Calculated properties

* sinoite (Si$_{2}$N$_{2}$O): DFT (PBEsol) static dielectric constant 6; vs lab value: static permittivity 6.17 (dielectric measurement at 1 MHz)